First-principles data

Pt₃NiO₈, 2D form | DFT-PBEsol | ionization potential (IP): 7.11 eV
Cd₂ZnTe₃ in C2, No. 5 | bond-order (force field) | polycrystalline shear modulus in the Voigt-Reuss-Hill approximation: 18.88 GPa | aggregate Young's modulus Y (VRH): 49.17 GPa | Voigt-Reuss-Hill Poisson ratio ν_VRH: 0.302 | longitudinal wave speed cL in a polycrystal: 3.366 km/s | transverse elastic wave velocity in the polycrystal: 1.792 km/s | ΘD (elastic): 188.4 K
ordered InSe₀.₇₅S₀.₂₅, 2D form | rSCAN (remark: doubtful) | harmonic mean of the directional hole effective masses: 3.849 m_0
Cd₂HgTe₃ in Imm2, No. 44 | MACE-MPA-0 (machine-learned potential) | formation energy from the elements: -0.39 eV/atom
Mg₂Zn₅Te₇ in Imm2, No. 44, neutral V_Mg, 28-atom host supercell | TASK | maximum local spin moment: 0.012 μB
TlBO3 in R-3c | DFT-PBEsol | volume per atom: 11.5 Å^3/atom
SnGeS₃ in P2₁/c, No. 14 | rev-vdW-DF2 | volume per atom: 24.4 Å^3/atom; vs measured: volume = 24.47 Å³/atom (diffraction)
ScAg₂CoF₇ in Imma, No. 74, Ca_Sc, 1/4 substitution | DFT (r2SCAN) (remark: not the ground state) | lattice parameter a: 7.483 angstrom | lattice parameter b: 10.69 angstrom | unit cell dimension c: 7.735 angstrom | average distance from the dopant site to its 6 nearest neighbors: 2.248 angstrom
CdZn₂S₂Se in R3m, No. 160, neutral V_Se, 24-atom simulation cell, with respect to the elemental phases | optB88-vdW (remark: doubtful: it includes the strain energy of another functional's geometry) | defect formation enthalpy ΔHf: 1.26 eV
Ta2MnFe in Fm-3m, (110) surface, 4.3 Å film | PBEsol+DMFT | computed band gap: 0.00 eV
InGa6AsSb6 in P1, neutral Ga vacancy (site 3 of 6), 42-atom cell | DFT-PBEsol (remark: doubtful: the moment doesn't fit the electron count, so bands are partly filled on this k-mesh) | net spin magnetisation per cell: 0.710 μB | maximum local spin moment: 0.078 μB
Sb₂SSe₂ in R3m, No. 160, Cl_S, 1/7 substitution | r2SCAN+D3(BJ) (remark: doubtful) | unit cell dimension c: 28.78 angstrom | average distance from the dopant site to its 3 nearest neighbors: 3.014 angstrom | change in average atomic volume: 3.386 %
MgMoO₄ in C2/c, No. 15, F_O (2-fold site), 1/24 substitution | HSE06+D3(BJ) | computed ε(lowest unoccupied) − ε(highest occupied): 2.258 eV | net spin magnetisation per cell: 1 μB | maximum local spin moment: 0.513 μB
Sc₂Rh₆B in Fm-3m, No. 225, neutral Bᵢ, 36-atom simulation cell, with respect to the elemental phases | MS0 (remark: doubtful: it includes the strain energy of another functional's geometry) | defect formation enthalpy ΔHf: 0.72 eV
Al₂Si₂O₇ in P2₁/c, No. 14, neutral V_Al, 44-atom host supercell | DFT-PBEsol | net spin magnetisation per cell: 3 μB | maximum local spin moment: 0.601 μB
SrGa2Si2 in P-3m1 | MS-PBEl | D(E) averaged from about 0.2 eV below to about 0.2 eV above EF: 0.154 states/eV per atom
Ca₂Au₄Ga₃Sn in P-4m2, No. 115, neutral V_Au (site 2 of 3), 30-atom simulation cell, with respect to the elemental phases | hybrid DFT (HSE06) (remark: doubtful: it includes the strain energy of another functional's geometry) | defect formation enthalpy ΔHf: 0.98 eV
tetragonal spinel GeCu₂O₄, Al_Cu, 1/8 substitution | DFT-PBEsol (remark: doubtful: it relaxed to a cell whose proportions differ from the given one's by over 8%) | computed ε(lowest unoccupied) − ε(highest occupied): 0.000 eV
Cs2PtCl4 in P4/mmm, Ga substituting for Pt, 1 in 4 | r2SCAN+D3(BJ)-ATM | net spin magnetisation per cell: 1 μB | maximum local spin moment: 0.318 μB
HfIrCoIn in F-43m | DFT (LDA) | D(E) averaged from about 0.2 eV below to about 0.2 eV above EF: 0.618 states/eV per atom | average Fermi velocity: 3.199 10⁵ m/s | spin polarization near the Fermi level: 0.72 % | maximum local spin moment: 0.777 μB
Sr₂Pd₂Ag in P4/mbm, No. 127, Pt_Pd, 1/12 substitution | hybrid DFT (HSE06) | D(E) averaged from about 0.4 eV below to about 0.4 eV above EF: 0.379 states/eV per atom
TaV₃Ga₂C₂ in P3m1, No. 156 | hybrid DFT (HSE06) (remark: doubtful: it includes the strain energy of another functional's geometry) | formation energy from the elements: -0.62 eV/atom
IrNiSi₄ in R-3m, No. 166, Ge_Si (4-fold site), 1/16 substitution | DFT (r2SCAN) | D(E) averaged from about 0.4 eV below to about 0.4 eV above EF: 0.226 states/eV per atom
Ti₂Pt₂InBi in Fdd2, No. 43, Ag_Pt, 1/8 substitution | DFT (LDA) (remark: doubtful: the moment doesn't fit the electron count, so bands are partly filled on this k-mesh) | net spin magnetisation per cell: 0.580 μB | maximum local spin moment: 0.223 μB